DFT results

Q: What does MACE-MPA-0+D3(BJ) (machine-learned potential) give for HfPtS2Se2 (P3m1) (-1% uniaxial strain along [1-100])?
A: The ΔE vs. the undeformed cell is 0.734 meV/atom and the uniaxial normal stress (compression negative) is -1.102 GPa.

Q: What does CHGNet 0.3.0 (machine-learned potential) give for the lanthanum iron bismuth oxide La2FeBiO6 (R-3) (remark: not the ground state)?
A: The atomic volume is 14.8 Å3/atom.

Q: What does Stillinger-Weber (force field) give for Zn3Cd3S5Se (P3m1)?
A: The G_H is 39.26 GPa, the aggregate Young's modulus Y (VRH) is 100.1 GPa, the C11 is 129.7 GPa, the C12 is 46.68 GPa, the C13 is 44.51 GPa and the C33 is 135.4 GPa.

Task: estimate the CHGNet 0.3.0 (machine-learned potential) result for YHg (Pm-3m).
Answer: atomic volume 26.0 Å3/atom
Experimentally, it has a volume of 24.96 Å³/atom (diffraction).

Q: What does GFN1-xTB (tight binding) give for the cobalt nickel silicide Co3NiSi4 (R3) (uniaxial strain ε = -4.5% along [1-100])?
A: The ΔE vs. the undeformed cell is 12.43 meV/atom and the uniaxial normal stress (compression negative) is -7.309 GPa.

Q: What does rigid-ion Morse (force field) give for cubic ZrBaO3 (uniaxial strain ε = -1.2% along [001])?
A: The ΔE vs. the undeformed cell is 2.417 meV/atom and the uniaxial normal stress (compression negative) is -4.463 GPa.

Task: estimate the WC result for the lead hafnium titanium oxide Pb2HfTiO6 (P4/mmm) (remark: doubtful: it includes the strain energy of another functional's geometry).
Answer: heat of formation -2.56 eV atom⁻¹

Task: estimate the GFN1-xTB (tight binding) result for Ge2SiC (P3m1) (biaxial ε_∥ = +1.5%, (0001) plane).
Answer: near-Fermi-level density of states (DOS, window half-width ≈ 0.2 eV) 0.129 states/eV per atom, ΔE vs. the undeformed cell 4.135 meV/atom and mean in-plane normal stress in the tension-positive convention 2.410 GPa

Q: What does DFT-PBEsol give for the chromium gallium oxide CrGaO3 (R32) (remark: doubtful)?
A: The effective mass of electrons is 3.40 m_e.

Task: estimate the DFT-PBEsol result for a nanosheet of HgSbSe2S.
Answer: hole eff. mass (directional harmonic avg.) 0.197 m_e

Q: What does PBE+D3 give for the silver zinc gallium oxide AgZn2GaO4 (P2/m) (at 4 GPa)?
A: The hole eff. mass (directional harmonic avg.) is 0.668 m_e.

Q: What does optB88-vdW give for L12-ordered Pt3Ni (remark: without LO-TO splitting)?
A: The highest Γ-point phonon frequency is 215 cm-1.

Q: What does HSEsol give for In4TeSe2S (P3m1)?
A: The calculated energy band gap is 0.82 eV.

Task: estimate the DFT-r2SCAN result for the mercury zinc sulfide HgZnS2 (P3m1).
Answer: heat of formation -0.55 eV atom⁻¹

Q: What does DFT (LDA) give for NiCoO2 (R-3m) (on the lattice of PtCoO2) (remark: doubtful)?
A: The near-Fermi-level density of states (DOS, window half-width ≈ 0.2 eV) is 0.708 states/eV per atom.

Q: What does DFT-PBEsol give for argutite (GeO2) (uniaxial strain ε = -1.2% along [001]) (remark: without LO-TO splitting)?
A: The highest Γ-point phonon frequency is 820 cm-1.
When unstrained GeO2 (rutile, P42/mnm) is measured, the highest zone-centre phonon is 870 cm⁻¹ (single crystal, nonpolarized backscattering Raman).

Task: estimate the DFT-PBEsol result for Ga2Ru intermetallic (P4/mmm).
Answer: frequency of the lowest Γ-point optical mode (negative values denote imaginary frequencies) 126.5 cm-1

Q: What does SevenNet-0 (machine-learned potential) give for the aluminum yttrium oxide AlYO3 (P3m1)?
A: The frequency of the lowest Γ-point optical mode (negative values denote imaginary frequencies) is 124.8 cm-1.

Task: estimate the DFT-PBEsol result for Ga2AlSb3 (P3m1).
Answer: G_H 30.34 GPa, aggregate Young's modulus Y (VRH) 76.34 GPa, C11 98.68 GPa, C12 33.49 GPa and C13 26.27 GPa

Task: estimate the DFT-PBEsol result for B2 YAu (Pm-3m).
Answer: C44 38.32 GPa, Voigt-Reuss-Hill Poisson ratio ν_VRH 0.333, longitudinal sound velocity v_l (polycrystalline) 3.692 km s⁻¹, polycrystalline transverse sound velocity 1.846 km s⁻¹ and Debye temperature Θ_D from the average sound velocity 218.8 K

Q: What does DFT (LDA) give for the titanium vanadium phosphide TiVP2 (Imm2) (ε_biax = +2.4% in the (010) plane, all other strains zero)?
A: The ΔE vs. the undeformed cell is 17.96 meV/atom and the mean in-plane normal stress in the tension-positive convention is 8.118 GPa.

Task: estimate the LAK result for FeCo2Pt intermetallic (P-6m2).
Answer: near-Fermi-level density of states (DOS, window half-width ≈ 0.2 eV) 0.426 states/eV per atom, Fermi velocity averaged over the Fermi surface 5.737 10⁵ m/s, electron spin polarization in an energy window around E_F -34.56 % and highest spin moment of any atom 2.964 μB

Task: estimate the DFT-PBEsol result for the potassium sodium niobium oxide KNaNb2O6 (R3m) (remark: doubtful).
Answer: hole eff. mass (directional harmonic avg.) 1.564 m_e

Q: What does PET-OMat-S (machine-learned potential) give for Mn3PtNi8 intermetallic (P4/mmm)?
A: The atomic volume is 11.7 Å3/atom.

Q: What does rev-vdW-DF2 give for Ge2SbAsTe5 (P3m1) (biaxial ε_∥ = +1%, (0001) plane)?
A: The out-of-plane strain ε_⊥ for the (0001) orientation is -0.994 %.

Task: estimate the vdW-DF-cx result for the scandium aluminum arsenide Sc2AlAs3 (P-6m2).
Answer: near-Fermi-level density of states (DOS, window half-width ≈ 0.2 eV) 0.187 states/eV per atom

Task: estimate the DFT (LDA) result for In2Ga3As5 (Imm2) (-1.6% biaxial strain in the (001) plane).
Answer: atomic volume 23.9 Å3/atom

Q: What does DFT-PBEsol give for cubic TiPbO3 (Pm-3m)?
A: The heat of formation is -2.35 eV atom⁻¹.
Experimentally, TiPbO3 (P4mm) has a formation enthalpy of -1194 kJ/mol (298 K, Kubaschewski's thermochemical tables).

Task: estimate the r2SCAN+rVV10 result for beta-HgS (F-43m).
Answer: atomic volume 25.8 Å3/atom
When it is measured, the volume is 25.05 Å³/atom (diffraction).

Task: estimate the DFT-r2SCAN result for Ir7Pt intermetallic (Cmmm) (ε_biax = +2.4% in the (010) plane, all other strains zero).
Answer: near-Fermi-level density of states (DOS, window half-width ≈ 0.2 eV) 1.074 states/eV per atom, ΔE vs. the undeformed cell 39.97 meV/atom and mean in-plane normal stress in the tension-positive convention 17.36 GPa

Task: estimate the PBE+D3(BJ) result for ReV3S4Se4 (P3m1) (at 4 GPa).
Answer: atomic volume 16.6 Å3/atom

Q: What does DFT-r2SCAN give for fcc Pd?
A: The atomic volume is 15.0 Å3/atom.
As measured, it has a volume of 14.71 Å³/atom (diffraction).